Q: What does PBEsol give for V6WO12 [R-3]?
A: The magnetic moment is 0.6 μB/atom.

Experimentally, SiC (3-layer polytype, F-43m) at ambient pressure has a highest zone-centre phonon of 795 cm⁻¹ (Raman).
Task: estimate the r2SCAN result for SiC [Imm2, No. 44] (at p = 2 GPa) (remark: without LO-TO splitting).
Answer: highest Γ-point phonon frequency 899 cm-1

In experiments on NaBiS2 (alloy, Fm-3m), the band gap is 1.4 eV (nanostructure, optical absorption).
Task: estimate the PBEsol result for NaBiS2 [R-3m].
Answer: theoretical energy gap 1.4 eV

Q: What does r2SCAN give for Rb2NaInBr4 [P2/m, No. 10]?
A: The static dielectric constant ε_0 is 10.

Q: What does HSE06 give for Cs2CdO2 [I4/mmm, No. 139]?
A: The heat of formation is -1.0 eV per atom.

Task: estimate the MS2 result for CdZnO2 [P63/mmc].
Answer: heat of formation -1.0 eV per atom

Q: What does MACE-MPA-0 (machine-learned potential) give for AgCoP [F-43m, No. 216]?
A: The elastic stiffness coefficient c11 is 195.8 GPa, the elastic stiffness coefficient c12 is 81.95 GPa and the elastic stiffness coefficient c44 is -2.78 GPa.

Task: estimate the MGGAC result for MgCdHg2S4 [Cm].
Answer: m_e* 0.17 m₀

Q: What does PBEsol give for IrNiCuAl [F-43m, No. 216] (constrained to the IrPtCuAl lattice)?
A: The magnetic moment is 0.0 μB/atom.

Task: estimate the PET-OMAD-S (machine-learned potential) result for In2BP3 [I-4m2, No. 119].
Answer: Voigt–Reuss–Hill shear modulus 37.27 GPa, VRH-averaged elastic modulus E 97.58 GPa, elastic stiffness coefficient c11 138.8 GPa, elastic stiffness coefficient c12 43.14 GPa, elastic stiffness coefficient c13 64.11 GPa and elastic stiffness coefficient c33 151.4 GPa

Task: estimate the PET-OMat-S+D3(BJ) (machine-learned potential) result for beta-InSe (under uniaxial strain of -1% in the [1-100] direction).
Answer: strain energy 0.458 meV atom⁻¹ and uniaxial stress (tension positive) -0.503 GPa

Task: estimate the PET-OMat-S (machine-learned potential) result for Al4BAs3Sb2 [R3m, No. 160].
Answer: lowest optical-branch frequency at the BZ center (negative for an imaginary mode) 37.61 cm-1

Task: estimate the LDA result for Sc3RuGaAl2Ge2 [Amm2, No. 38].
Answer: electronic DOS in a window of about ±0.2 eV centered on the Fermi energy 0.290 states/eV per atom

Q: What does SCAN+rVV10 give for RbCsMgBrCl3 [I4mm, No. 107] (+3% (001) biaxial strain)?
A: The strain energy is 7.498 meV atom⁻¹ and the average in-plane stress (tensile positive) is 1.319 GPa.

Q: What does HSE06 give for Ge4MgSSe4 [R3m]?
A: The heat of formation is -0.4 eV per atom.

Q: What does SG4 give for Ba6MgZnO8 [R32, No. 155]?
A: The lowest optical-branch frequency at the BZ center (negative for an imaginary mode) is 55.24 cm-1.